Simulation summary

orthorhombic Ta₃N₅
functional: PBE0+SOC
atomic volume: 13 Å³ per atom
observed: volume 12.73 Å³/atom (diffraction)

MgZnTe2 (P-4m2), +1.5% biaxial strain in the (100) plane
functional: PET-OMat-S (machine-learned potential)
atomic volume: 33 Å³ per atom

Y₃Sc₃RhSi₂ (P6̄2m, no. 189)
functional: PET-MAD-S 1.6 (machine-learned potential)
atomic volume: 22 Å³ per atom

GaAlSe3 (Cc)
functional: r2SCANh+SOC
atomic volume: 25 Å³ per atom

Mg₂CdHgSe₄ (Pm, no. 6), +1.5% (100) biaxial strain
functional: MACE-MPA-0 (machine-learned potential)
atomic volume: 31 Å³ per atom

AgAlSiS4 (I-4), +0.5% biaxial strain in the (001) plane
functional: DFT (r2SCAN)
atomic volume: 22 Å³ per atom

Mg₄SnTe₅ (Immm, no. 71)
functional: Hartree-Fock
atomic volume: 30 Å³ per atom

Zn₂TiO₄ (Pbam, no. 55)
functional: DFT (r2SCAN)
atomic volume: 11 Å³ per atom
observed: Zn2TiO4 (P4322): volume 10.81 Å³/atom (diffraction)